Benchmark for SmZn12 (I4/mmm)

### Volume
| source | value | notes |
|---|---|---|
| r²SCAN | 15.25 Å³/atom | calculated |
| measured | 15.98 Å³/atom | diffraction |